{"formula": "rhombohedral Sc2AlSe", "sg": "#166", "xc": "DFT-PBEsol", "volume [Å³/atom]": 20.5}
{"formula": "rock-salt tin arsenide", "sg": "#225", "xc": "PET-OMat-S (machine-learned potential)", "volume [Å³/atom]": 24.3}
{"formula": "cubic Nb6IrAu", "sg": "#200", "xc": "DFT-PBEsol", "volume [Å³/atom]": 17.0}
{"formula": "hexagonal Li3Ba3SbBi2", "sg": "#189", "xc": "DFT-PBEsol", "volume [Å³/atom]": 32.3}
{"formula": "orthorhombic Y2SeSTe", "sg": "#44", "xc": "PET-OMAD-S (machine-learned potential)", "volume [Å³/atom]": 29.8}
{"formula": "Pd2PtAl", "sg": "P4/mmm", "xc": "EAM (force field)", "volume [Å³/atom]": 14.9}
{"formula": "Pt2CoNiGa2", "sg": "P-1", "xc": "DFT-PBEsol", "volume [Å³/atom]": 13.1}
{"formula": "ZrTi3V6Ir2", "sg": "R3m", "xc": "r2SCAN+SOC", "volume [Å³/atom]": 15.3}
{"formula": "tetragonal SrAgTeF", "sg": "#129", "xc": "DFT-PBEsol", "volume [Å³/atom]": 21.8}
{"formula": "blossite (copper pyrovanadate)", "lab value": "volume 12.67 Å³/atom (diffraction)", "xc": "DFT-HSE06", "remark": "not the ground state", "volume [Å³/atom]": 13.0}
{"formula": "rhombohedral Al3InGe4O14", "sg": "#166", "xc": "DFT-r2SCAN", "volume [Å³/atom]": 9.6}
{"formula": "Pd4AuIn", "sg": "C2/m", "xc": "DFT-r2SCAN", "volume [Å³/atom]": 16.0}
{"formula": "monoclinic Pb6Sn2Te5S3", "sg": "#8", "xc": "PET-MAD-S 1.6 (machine-learned potential)", "volume [Å³/atom]": 32.5}
{"formula": "cubic dimanganese arsenide", "sg": "#216", "lab value": "Mn2As (P4/nmm): volume 14.86 Å³/atom (diffraction)", "xc": "DFT-PBEsol", "remark": "doubtful", "volume [Å³/atom]": 13.6}
{"formula": "cubic CaAg4Bi", "sg": "#216", "xc": "OFR2", "volume [Å³/atom]": 20.8}
{"formula": "orthorhombic GaAl2P3", "sg": "#20", "xc": "DFT-PBEsol", "volume [Å³/atom]": 20.4}
{"formula": "YAgS2", "sg": "P3m1", "xc": "DFT-PBEsol", "volume [Å³/atom]": 22.3}
{"formula": "monoclinic Sc5SiSe5", "sg": "#12", "xc": "DFT-r2SCAN", "volume [Å³/atom]": 22.1}
{"formula": "tetragonal Sc3Rh2Pt", "sg": "#123", "xc": "SevenNet-0 (machine-learned potential)", "volume [Å³/atom]": 17.3}
{"formula": "FeCoAl2", "sg": "Fm-3m", "xc": "DFT-PBEsol", "volume [Å³/atom]": 11.3}
{"formula": "Nb3Se", "sg": "Pm-3n", "xc": "mBEEF", "volume [Å³/atom]": 16.5}
{"formula": "monoclinic Sc3As2S", "sg": "#12", "xc": "MS1", "volume [Å³/atom]": 19.9}
{"formula": "BaCaB4F16", "sg": "C2/m", "xc": "rev-vdW-DF2", "volume [Å³/atom]": 11.9}
{"formula": "monoclinic Tl2ZrBr6", "sg": "#12", "xc": "optB88-vdW", "volume [Å³/atom]": 32.7}